Simulation summary

La2O7Zr2 [Fd-3m, no. 227] by revTPSS => volume 14.4 Å³/atom [measured: volume 14.35 Å³/atom (diffraction)]
O3ScSm [Pnma, no. 62] by HSE06 (remark: 4f levels left out) => calculated band gap 6.26 eV [measured: O3ScSm (Pnma): band gap 5.55 eV (film, ellipsometry)]
tetragonal FeTe [P4/nmm, no. 129] by optB88-vdW => spin moment of Fe 2.32 μB [measured: ordered moment 2 μB (for Fe)]
double perovskite Ba2MgO6W by HSE06 => static dielectric constant 22.5 [measured: static permittivity 19 (complex perovskite, at microwave frequency)]
Br3CsMn [P63/mmc, no. 194] by PBE+U (remark: in its own antiferromagnetic order) => magnetic moment 0.00 μB/atom
O4Os [C2/c, no. 15] by optB88-vdW => volume 15.8 Å³/atom [measured: O4Os (C2): volume 16.43 Å³/atom (diffraction)]
alpha-CsCl [Pm-3m] by vdW-DF2 => volume 37.4 Å³/atom [measured: volume 34.84 Å³/atom (diffraction)]
half-Heusler NiSbY by r²SCAN => lattice constant a 6.336 Å [measured: a = 6.312 Å (diffraction)]
xenotime O4PY, r²SCAN-relaxed geometry by B3LYP => calculated band gap 8.12 eV [measured: band gap 8.1 eV]
galenobismutite (Bi2PbS4) by r2SCAN+rVV10 => bulk modulus 34 GPa [measured: bulk modulus 43.9 GPa (galenobismutite, single crystal, single-crystal X-ray diffraction)]
gahnite (Al2O4Zn) by PBE => highest phonon at Γ with LO-TO splitting 787 cm⁻¹
LBO (B3LiO5) by AM05 => lattice constant a 8.462 Å, lattice constant b 7.377 Å, lattice constant c 5.233 Å [measured: a = 8.446, b = 7.375, c = 5.175 Å (223 K, diffraction, on the paper's own axes)]
L21-AlNi2Ti by vdW-DF3-opt2 => volume 12.6 Å³/atom
hexagonal Br3La by r2SCANh => lattice constant a 8.069 Å, lattice constant c 4.508 Å [measured: a = 7.965, c = 4.512 Å (diffraction)]
orthorhombic CaO3Sn by HSEsol => formation energy -2.40 eV/atom
rhombohedral LaAlO3 [R-3c] by r2SCAN+D3 => elastic constant C33 418 GPa, elastic constant C44 127 GPa, elastic constant C66 111 GPa [measured: C33 411 GPa (Brillouin scattering and ultrasound), C44 121 GPa (Brillouin scattering and ultrasound), C66 93 GPa (Brillouin scattering and ultrasound)]
GaY [Cmcm, no. 63] by r2SCANh => magnetic moment 0.12 μB/atom
fcc Rh by r²SCAN => isotropic shear modulus 162 GPa, isotropic Young's modulus 409 GPa, isotropic Poisson's ratio 0.260, elastic constant C11 447 GPa, elastic constant C12 202 GPa, elastic constant C13 202 GPa [measured: shear modulus 153 GPa, Young's modulus 380 GPa (fcc, 298 K, annealed), Poisson's ratio 0.26 (fcc), C11 413 GPa (fcc, 300 K), C12 194 GPa (single crystal)]
Eu2O6S [C2/c, no. 15] by BLYP => spin moment of Eu 6.06 μB, spin moment of O 0.25 μB
Ca3LiO6Os [R-3c, no. 167] by BEEF-vdW => formation energy -2.33 eV/atom
barringerite (Fe2P) by revPBE+D3 => isotropic shear modulus 106 GPa, isotropic Young's modulus 275 GPa, isotropic Poisson's ratio 0.299, elastic constant C11 347 GPa, elastic constant C12 123 GPa, elastic constant C13 196 GPa
antifluorite K2Te by BEEF-vdW => formation energy -1.06 eV/atom
mullite-type Bi2Ga4O9 by BLYP => formation energy -1.64 eV/atom
Pb5Ge3O11 [P3] by LAK => formation energy -1.65 eV/atom